| formula | space group | case | functional | remark | result | observed |
|---|---|---|---|---|---|---|
| PdPTe | Cm | -1% axial strain in the [100] direction | DFT-LDA | - | volume 19.2 Å³/atom | - |
| C11b CuZr₂ | - | - | DFT (PBE) | without LO-TO splitting | highest zone-center phonon frequency 209 cm-1 | - |
| ordered Ga₀.₅Al₀.₅Sb | R3m | - | PET-OMat-S (machine-learned potential) | - | bulk modulus 48 GPa | - |
| Zr₂VRu₃Si₃ | Amm2 | - | DFT (PBEsol) | - | longest distance from V to its first shell of neighbours 3.013 Å | - |
| YLuO₃ | R32 | - | SCAN | - | mean electron effective mass 0.44 m_e | - |
| rutile-type MgH₂ | - | - | PET-OMAD-S (machine-learned potential) | - | volume 10.0 Å³/atom | volume 10.27 Å³/atom (diffraction) |
| ordered In₀.₅Al₀.₅N | P3m1 | P = 3 GPa | DFT (PBE) | - | computed band gap 0.94 eV | In0.5Al0.5N (alloy, wurtzite, P63mc): optical gap 2.56 eV (film, sputtered on sapphire, degenerate n-type 10^20-10^21 cm-3, Burstein-Moss shifted) |
| TaWMo₄P₆ | Pmm2 | -1.6% equibiaxial strain in (010) | DFT (PBEsol) | - | longest distance from P to its first shell of neighbours 2.478 Å; strain normal to the (010) plane 1.069 % | - |
| 4H-Si | - | - | HSE06@PBE | - | computed band gap 1.13 eV | Si (diamond-type): band gap 1.1 eV (indirect) |
| ordered AlAs₀.₅Sb₀.₅ | P4/mmm | - | DFT (PBEsol) | without LO-TO splitting | highest zone-center phonon frequency 276 cm-1 | - |
| ordered In₀.₂₅Ga₀.₇₅Se | Cm | - | PBE+D3 | - | computed band gap 0.63 eV | - |
| Rb₂CrF₆ | Fm3̄m | under biaxial strain of +3% in the (001) plane, other dimensions fixed | MACE-MPA-0 (machine-learned potential) | - | energy relative to the unstrained cell 2.174 meV/atom; mean in-plane stress, positive in tension 0.702 GPa | - |
| zinc-blende HfC | - | - | DFT-LDA | - | shear modulus (Hill average) 22.85 GPa; Young's modulus (Hill average) 65.66 GPa; elastic constant C11 180.3 GPa; elastic constant C12 170.0 GPa; elastic constant C44 53.92 GPa | HfC (B1 NaCl, Fm-3m): shear modulus 195 GPa (298 K); HfC (Fm-3m): Young's modulus 461 GPa (room-temperature experiment of Brown et al. 1966) |
| ordered Ge₀.₂Si₀.₈ | R3̄m | -0.75% axial strain in the [11̄00] direction | Tersoff (force field) | - | energy relative to the unstrained cell 0.496 meV/atom; uniaxial stress, positive in tension -1.043 GPa | - |
| BaSrMn2O6 | P-6m2 | spins ferromagnetic | r2SCAN meta-GGA | - | formation energy -2.59 eV/atom | - |
| ordered In₀.₇₅Ga₀.₂₅N | Pm | -1% equibiaxial strain in (001) | DFT (PBE) | - | computed band gap 0.00 eV | - |
| Fe4Co3Ni | Cmmm | - | r2SCAN meta-GGA | - | net magnetic moment 2.29 μB/atom | - |
| K₄ZnP₂ | R3̄m | +3% equibiaxial strain in (0001) | DFT (PBEsol) | - | lowest optical phonon at the zone centre (negative if imaginary) 46.89 cm⁻¹ | - |
| CdSb | Pbca | -2% equibiaxial strain in (010) | DFT (PBE) | doubtful | energy relative to the unstrained cell 5.140 meV/atom | - |
| Ga₆Te₃Se₂S | - | two-dimensional structure, in-plane strain: +2%, biaxial | DFT (PBE) | doubtful | ionization energy 5.63 eV | - |
| AlB3N4 | P-6m2 | at 4 GPa | PBE+D3(BJ) | - | lattice constant a 2.694 Å; lattice constant c 11.92 Å; density 2.559 g/cm³; mean distance to the nearest neighbour 1.555 Å; shortest distance from N to its first shell of neighbours 1.555 Å; longest distance from N to its first shell of neighbours 1.555 Å | - |
| Lu₂CdS₄ | Fd3̄m | - | PBEsol+D3(BJ) | - | volume 23.0 Å³/atom | volume 23.41 Å³/atom (diffraction) |
| ordered Na₀.₂₅Li₁.₇₅O | Cm | - | revTPSS | - | computed smallest direct gap 4.325 eV | - |
| Hf4CN3 | Cmmm | +0.5% biaxial strain in the (001) plane | DFT (PBE) | - | volume 12.1 Å³/atom | - |
| wurtzite InN | - | - | B3PW91 | - | computed smallest direct gap 0.799 eV | band gap 0.7 eV (approximate) |
| LiCrTiO₄ | Imma | - | DFT-LDA | - | net magnetic moment 0.00 μB/atom | - |
| Pb₃SeO₆ | P2₁/m | - | rev-vdW-DF2 | doubtful | mean distance from the Se site to its 4 nearest neighbours 1.684 Å | - |
| ferroelectric LiTaO₃ | R3c | -0.8% axial strain in the [0001] direction | DFT (PBEsol) | - | lattice constant a 5.152 Å; lattice constant c 13.66 Å; density 7.484 g/cm³; mean distance to the nearest neighbour 1.940 Å; shortest distance from Li to its first shell of neighbours 2.038 Å; longest distance from Li to its first shell of neighbours 2.280 Å | unstrained LiTaO3 (R3c): a = 5.159, c = 13.745 Å (powder XRD); unstrained LiTaO3 (trigonal, R3c): density 7.45 g/cm³ (single crystal, 298 K) |
| Mg₃Al₂N₄ | C2/c | - | r2SCAN meta-GGA | - | hole mass (harmonic mean over directions) 0.806 m_e | - |
| Ir₃Ge₇ | Im3̄m | +1% axial strain in the [001] direction | r2SCAN meta-GGA | - | density of states within about 0.4 eV of the Fermi level 0.171 states/eV per atom; energy relative to the unstrained cell 1.165 meV/atom; uniaxial stress, positive in tension 2.374 GPa | - |
| ScN | F4̄3m | using the InN cell parameters | BLYP | without LO-TO splitting | highest zone-center phonon frequency 364 cm-1 | ScN (Fm-3m): highest zone-centre phonon 340.7 cm⁻¹ (film, spectroscopic ellipsometry) |
| Cd₂Hg₂SeTe₃ | Cm | - | DFT-LDA | doubtful: it includes the strain energy of another functional's geometry | formation energy -0.23 eV/atom | - |